Simulation summary

We ran HSE06@PBE on a sheet of InS (-1.5% uniaxial strain in its plane, at right angles to a shortest lattice vector) and found that its calculated bandgap is 2.89 eV. When O10 Ta3 V1 (Pm, No. 6) (-1% biaxial strain parallel to (001)) is calculated with GLLB-SC, the m_e* is 2.97 m0. As measured, unstrained Al1 La1 O3 (R-3c) has a band gap of 5.6 eV (single crystal, optical measurement). When Al1 La1 O3 (I4/mcm, No. 140) (+2% biaxial strain parallel to (001)) is calculated with PBE0@PBE, the calculated direct band gap is 6.206 eV. We ran DFT (PBE) on Ba3 Fe1 Sb3 (Cmce, No. 64) and found that its a-axis lattice constant is 21.00 Å, its cell length b is 7.215 Å and its lattice parameter c is 14.14 Å. When Hf1 N3 Nb2 (P4/mmm, No. 123) is calculated with DFT (r2SCAN), the density of states within about 0.4 eV of the Fermi energy is 0.435 states/eV per atom. In the lab, TiC (Fm-3m) shows a formation enthalpy of -183.7 kJ/mol (298 K, composition close to stoichiometric). When rock-salt TiC is calculated with DFT (r2SCAN), the formation energy per atom is -1.03 eV per atom. When CdAlS2Cl (P2/m) (at 1.5 GPa) is calculated with HSE06@PBE, the calculated bandgap is 2.30 eV. When Ru2 Ta1 Ti1 (Fm3̄m, No. 225) is calculated with DFT (PBE), the cell volume per atom is 15.3 A^3/atom. We ran HSE06@PBE on a 2D slab of Sb2 Te3 (-2% equibiaxial in-plane strain) and found that its calculated bandgap is 1.10 eV. We ran GFN1-xTB (tight binding) on Mo3 S5 Se3 W1 (Cm, No. 8) (-0.75% biaxial strain parallel to (100)) (remark: doubtful: it relaxed to a cell whose proportions differ from the given one's by over 8%) and found that its calculated bandgap is 1.33 eV. We ran EAM (force field) on Ag2 Al3 Cu3 (C2/m, No. 12) (remark: without LO-TO splitting) and found that its highest optical phonon frequency at Γ is 276 1/cm. We ran PET-OMat-S (machine-learned potential) on In5N3As2 (I-4m2) (remark: without LO-TO splitting) and found that its highest optical phonon frequency at Γ is 440 1/cm. When Pb1 Sb1 (Fm3̄m, No. 225) (in the PbBi lattice) is calculated with DFT (PBE) (remark: without LO-TO splitting), the highest optical phonon frequency at Γ is 51 1/cm. Experiment gives SnO2 (P42/mnm) a band gap of 3.6 eV (n-type). When SnO2 (P42/nmc) is calculated with GLLB-SC, the calculated direct band gap is 2.872 eV. When Ge1 Pd1 Pt1 Si1 (Pm, No. 6) (uniaxial [100] strain of +0.8%) is calculated with DFT (r2SCAN), the first-shell Ge bond distance (max.) is 2.946 Å and the mean transverse strain ε_trans is -0.278 %. We ran MACE-MPA-0 (machine-learned potential) on C1 Ge1 Nb1 Sn1 (Pmm2, No. 25) (remark: doubtful: it relaxed to a cell whose proportions differ from the given one's by over 8%) and found that its B_0 is 72 GPa. When Cl2 Mo1 P2 W1 (P6̄m2, No. 187) is calculated with r2SCAN+rVV10, the density of states within about 0.2 eV of the Fermi energy is 0.718 states/eV per atom. We ran AM05 on L12 Ni₃Ge (under 6 GPa pressure) and found that its ⟨v_F⟩ is 1.645 10⁵ m/s. We ran DFT (PBEsol) on Al1 B1 N1 Sb1 (Pmm2, No. 25) and found that its density is 4.988 g cm⁻³, its average distance from each atom to its closest neighbor is 1.888 Å, its a-axis lattice constant is 2.762 Å, its cell length b is 3.786 Å, its lattice parameter c is 5.527 Å and its average nearest-neighbor distance at the 2-coordinate Sb site is 2.418 Å. When Ca1 Li4 N2 (I4₁/amd, No. 141) is calculated with PBE+D3(BJ), the hole effective mass (harmonic mean over directions) is 3.295 m0. We ran DFT-LDA on As1 P2 Sc1 Tl2 (P6̄m2, No. 187) and found that its density of states within about 0.2 eV of the Fermi energy is 0.302 states/eV per atom. We ran DFT (r2SCAN) on a sheet of WMoS4 (-1% uniaxial strain in its plane, at right angles to a shortest lattice vector) and found that its CBM depth below vacuum is 4.16 eV. We ran DFT (PBEsol) on Ag4 Al7 Co1 (P2/m, No. 10) (under 4 GPa pressure) and found that its density of states within about 0.4 eV of the Fermi energy is 0.399 states/eV per atom. We ran PBE0@PBE on ordered Ge₀.₂₅Si₀.₇₅ (P3m1, No. 156) ((0001)-plane biaxial strain: +2.4%, cell clamped out of plane) and found that its calculated bandgap is 1.41 eV.